First-principles data

According to DFT (PBE), ordered AlP0.2As0.8 [R3m] (remark: without LO-TO splitting) has a maximum zone-center phonon frequency (no LO-TO splitting) of 427 cm⁻¹.

According to DFT (PBEsol), WSiC2 [P6_3mc] (remark: without LO-TO splitting) has a maximum zone-center phonon frequency (no LO-TO splitting) of 778 cm⁻¹.

At the DFT (PBEsol) level, Ru2ZnSi [P4/mmm] (remark: without LO-TO splitting) shows a maximum zone-center phonon frequency (no LO-TO splitting) of 333 cm⁻¹.

According to DFT (PBEsol), Pb4SnS2Te3 [R-3m] (remark: without LO-TO splitting) has a maximum zone-center phonon frequency (no LO-TO splitting) of 205 cm⁻¹.

According to DFT (PBEsol), In3Ga2P3As2 [Imm2] (remark: without LO-TO splitting) has a maximum zone-center phonon frequency (no LO-TO splitting) of 338 cm⁻¹.

According to MEAM (force field), CoCu4 [C2/m] (remark: without LO-TO splitting) has a maximum zone-center phonon frequency (no LO-TO splitting) of 240 cm⁻¹.

According to DFT (PBEsol), SnSi3CGe3 [Cm] (remark: without LO-TO splitting) has a maximum zone-center phonon frequency (no LO-TO splitting) of 745 cm⁻¹.

At the SevenNet-0 (machine-learned potential) level, AuFeSe2 [R3m] (remark: without LO-TO splitting) shows a maximum zone-center phonon frequency (no LO-TO splitting) of 224 cm⁻¹.

At the SevenNet-0 (machine-learned potential) level, Hf2ZrCN2 [Imm2] (remark: without LO-TO splitting) shows a maximum zone-center phonon frequency (no LO-TO splitting) of 537 cm⁻¹.

According to DFT (PBEsol), RuCoSi2 [P4/mmm] (remark: without LO-TO splitting) has a maximum zone-center phonon frequency (no LO-TO splitting) of 468 cm⁻¹.

At the PET-OMat-S+D3(BJ) (machine-learned potential) level, ZrSnS4 [P2/m] (remark: without LO-TO splitting) shows a maximum zone-center phonon frequency (no LO-TO splitting) of 332 cm⁻¹.

At the PET-OMat-S (machine-learned potential) level, Fe2PtPd [P4/mmm] (remark: without LO-TO splitting) shows a maximum zone-center phonon frequency (no LO-TO splitting) of 245 cm⁻¹.

At the DFT (PBE) level, Ti3Pt3Ge2Si [P3m1] (remark: without LO-TO splitting) shows a maximum zone-center phonon frequency (no LO-TO splitting) of 310 cm⁻¹.

At the DFT (PBEsol) level, PaPt3 [P63/mmc] (remark: without LO-TO splitting) shows a maximum zone-center phonon frequency (no LO-TO splitting) of 159 cm⁻¹.

At the DFT (PBE) level, HfNF [P-1] (remark: without LO-TO splitting) shows a maximum zone-center phonon frequency (no LO-TO splitting) of 849 cm⁻¹.

According to DFT (PBEsol), ordered Sc0.6In0.4N [I4/mmm] (remark: without LO-TO splitting) has a maximum zone-center phonon frequency (no LO-TO splitting) of 611 cm⁻¹.

According to PBE+D3(BJ), MgSn5O6 [Cm] (remark: without LO-TO splitting) has a maximum zone-center phonon frequency (no LO-TO splitting) of 561 cm⁻¹.

At the DFT (PBEsol) level, InGaS3 [R3c] (remark: without LO-TO splitting) shows a maximum zone-center phonon frequency (no LO-TO splitting) of 351 cm⁻¹.

At the PET-OMAD-S (machine-learned potential) level, TiTa2W3 [P2/m] (remark: without LO-TO splitting) shows a maximum zone-center phonon frequency (no LO-TO splitting) of 234 cm⁻¹.

At the MACE-MPA-0 (machine-learned potential) level, Pd6Ge2Si [P-62m] (remark: without LO-TO splitting) shows a maximum zone-center phonon frequency (no LO-TO splitting) of 337 cm⁻¹.

At the PET-MAD-S 1.6 (machine-learned potential) level, Ti2Pt2GeSi [R3m] (remark: without LO-TO splitting) shows a maximum zone-center phonon frequency (no LO-TO splitting) of 329 cm⁻¹.

At the DFT (PBEsol) level, Ga5As4Sb [Imm2] (remark: without LO-TO splitting) shows a maximum zone-center phonon frequency (no LO-TO splitting) of 266 cm⁻¹.

At the Stillinger-Weber (force field) level, Cd4ZnS2Se3 [Imm2] (remark: without LO-TO splitting) shows a maximum zone-center phonon frequency (no LO-TO splitting) of 415 cm⁻¹.

At the PBE+D3(BJ) level, ordered InSe0.5S0.5 [R3m] (remark: without LO-TO splitting) shows a maximum zone-center phonon frequency (no LO-TO splitting) of 264 cm⁻¹.

According to PET-OMat-S (machine-learned potential), TiPdSi2 [P2_1/m] (remark: without LO-TO splitting) has a maximum zone-center phonon frequency (no LO-TO splitting) of 457 cm⁻¹.

According to DFT (PBE), HfZrN2 [C2/m] (remark: without LO-TO splitting) has a maximum zone-center phonon frequency (no LO-TO splitting) of 504 cm⁻¹.

At the DFT (PBEsol) level, ordered Mg0.75Zn0.25Se [R-3m] (remark: without LO-TO splitting) shows a maximum zone-center phonon frequency (no LO-TO splitting) of 327 cm⁻¹.

At the MACE-MPA-0+D3(BJ) (machine-learned potential) level, BiSbSe2Te [R3m] (remark: without LO-TO splitting) shows a maximum zone-center phonon frequency (no LO-TO splitting) of 189 cm⁻¹. In experiments on it, the highest zone-centre phonon is 186.6 cm⁻¹ (5 K, polarised Raman scattering).

According to EAM (force field), NiAgCu2 [P4mm] (remark: doubtful: it relaxed to a cell whose proportions differ from the given one's by over 8%; without LO-TO splitting) has a maximum zone-center phonon frequency (no LO-TO splitting) of 246 cm⁻¹.

According to DFT (PBEsol), In3PAsSb [Cm] (remark: without LO-TO splitting) has a maximum zone-center phonon frequency (no LO-TO splitting) of 303 cm⁻¹.

At the PET-OMat-S (machine-learned potential) level, Ta3Ge5Si [C2] (remark: without LO-TO splitting) shows a maximum zone-center phonon frequency (no LO-TO splitting) of 343 cm⁻¹.

At the DFT (PBEsol) level, Ge2BiSbTe5 [Cm] (remark: without LO-TO splitting) shows a maximum zone-center phonon frequency (no LO-TO splitting) of 161 cm⁻¹.